First-principles data

Compound  Symmetry  System  Method  Remark  Result  observed
Al2 C2 Hf3 Ta1  P-6m2, No. 187  -  HSE06  doubtful: it includes the strain energy of another functional's geometry  ΔE vs. P3m1 order 0.731 meV/atom  -
Ba2 O5 Sc2  Pbam, No. 55  under an applied pressure of 4 GPa  RS-DDH  -  strong-absorption edge at α = 10 × 10⁴ cm⁻¹ 6.132 eV; reflectivity R(λ = 589 nm) 10.61 %; RI at 589 nm 1.966; imaginary refractive index (589 nm) 0.000; RI at 193 nm 2.530; imaginary refractive index (193 nm) 0.205  -
Al3 Mg1 Sr2  Cm, No. 8  -  PBEsol  -  average volume per atom 26.0 Å^3/atom  Al3 Mg1 Sr2 (P63/mmc): volume = 29.69 Å³/atom (293 K, diffraction)
Ir2ZnAl  Pm-3m  -  MACE-MPA-0 (machine-learned potential)  -  isotropic aggregate V_S 2.759 km s⁻¹; Debye temperature from elastic constants 383.0 K  -
Au1 S3 Sr1 Y1  P21/m, No. 11  -  WC  doubtful: it includes the strain energy of another functional's geometry  ΔH_f -1.63 eV/atom  -
Se1 Te1  P1, No. 1  uniaxial strain ε = +0.5% along [100]  MN15-L  -  calculated band gap 1.05 eV  unstrained Se0.5Te0.5 (alloy, P3121): optical gap = 0.75 eV (approximate, nominal composition, optical absorption)
Co1 Ge1 Sm1  P4/nmm, No. 129  -  PBEsol  -  DOS near E_F (about ±0.2 eV) 3.413 states/eV per atom; spin polarization P close to the Fermi level 79.08 %; maximum atom-resolved spin moment 5.628 Bohr magnetons  -
In1 Sc2 Ti1  P4/mmm, No. 123  -  LDA  -  DOS near E_F (about ±0.2 eV) 1.156 states/eV per atom; average electron speed at the Fermi level 2.685 10⁵ m/s  -
Al3 Pt1 Ta1 Ti1  P-3m1, No. 164  P-3m1 atomic arrangement with 62% mixed pairs  PET-MAD-S 1.6 (machine-learned potential)  -  isotropic aggregate V_S 3.341 km s⁻¹; Debye temperature from elastic constants 443.5 K  -
Ag3 Hf1 Na1 Te4  P-43m, No. 215  uniaxial strain ε = +2.4% along [001]  HSE06  -  theoretical density 5.728 g/cm³; average distance from each atom to its closest neighbor 2.805 angstrom; shortest Te–X distance (X in the first shell) 2.725 angstrom; longest Te bond length in the first coordination shell 3.075 angstrom; mean transverse normal strain -0.790 %  -
Bi2 Se3  P31c, No. 159  -  r2SCAN+rVV10  doubtful  m_h* (harmonic average over directions) 0.542 mₑ  Bi2 Se3 (R-3m): hole mass = 0.12 m_e
Au2 Sb1 Tl1  P4/mmm, No. 123  -  HSE03  -  DOS near E_F (about ±0.2 eV) 0.383 states/eV per atom; average electron speed at the Fermi level 10.43 10⁵ m/s  -